DFT results

Formula & Symmetry & System & Functional & Remark & Magnetization M [μ_B/atom] & experiment \\
\hline
Co3Ir & No. 25 & - & r²SCAN & - & 1.58 & - \\
Cr2PI & Pmn21 & +1% uniaxial strain along [001] & GGA-PBE & - & 0.00 & - \\
NdBi2O4Br & P4/mmm & - & PW91 & - & 0.37 & - \\
RuCo6Ni & No. 6 & - & TPSS & - & 1.35 & - \\
TaVSe5 & I4mm & at 6 GPa & TPSS & - & 0.00 & - \\
MnFePt6 & No. 123 & - & r²SCAN & - & 1.20 & - \\
Be3TlNiF9 & No. 188 & - & r²SCAN & - & 0.14 & - \\
cubic CaVO3 & Pm-3m & at 12 GPa & r²SCAN & doubtful & 0.15 & - \\
RbCsCuBr4 & No. 119 & - & r²SCAN & - & 0.14 & - \\
YCo3Ni4O12 & No. 204 & - & PBE+U & - & 0.10 & - \\
HfVS4 & P21/c & - & GGA-PBE & - & 0.17 & - \\
H4MnO2Br2 & No. 12 & - & LDA+U & not the ground state & 0.56 & - \\
CoZnO2 & No. 156 & - & r²SCAN & not the ground state & 0.75 & - \\
MgMnF4 & No. 65 & +2% uniaxial strain along [010] & BLYP+U & - & 0.83 & - \\
CuTeMoO6 & - & nanosheet & r²SCAN & - & 0.11 & - \\
WMn2Al & Fm-3m & - & GGA-PBEsol & - & 0.24 & - \\
MnCoPd3Ni3 & P-4m2 & -1.5% biaxial strain in the (100) plane & PW91 & - & 1.05 & - \\
α-quartz-type FePO4 & - & - & optB88-vdW & not the ground state & 0.83 & - \\
CoPtAgAl & No. 216 & - & revPBE & doubtful & 0.33 & - \\
A15 Cr3Ge & - & on the lattice of Cr3Si & GGA-PBE & - & 0.00 & - \\
Li2FeP2S6 & P312 & +1% biaxial strain in the (0001) plane & PBEsol+U & - & 0.36 & - \\
VNbO4 & Cmmm & - & BLYP & - & 0.30 & - \\
alabandite (MnS) & - & - & LDA & not the ground state & 2.09 & - \\
CoNi & No. 123 & +0.75% biaxial strain in the (001) plane & LDA & - & 1.09 & unstrained CoNi (alloy, Fm-3m): saturation moment per atom 1.235 μB (magnetic induction) \\
Eu2AlSi6 & No. 12 & - & PBE+U & - & 0.00 & - \\
fcc Co & - & - & rSCAN & - & 1.83 & saturation moment per atom 1.7 μB (fcc, bulk phase value) \\
α-TeVO4 & No. 14 & - & GGA-PBE & - & 0.17 & - \\
ReW3Se4Te4 & No. 156 & - & rVV10 & - & 0.06 & - \\
EuNi2As2 & No. 139 & - & SCAN & - & 1.38 & - \\
Mn3Fe3Sn2 & No. 187 & -3% biaxial strain in the (0001) plane & GGA-PBE & - & 1.46 & - \\
Cr2GaAs & No. 4 & +6.75% shear strain between [100] and [010] & r²SCAN & - & 0.87 & - \\
CoRu2 & No. 164 & - & r²SCAN & - & 0.72 & - \\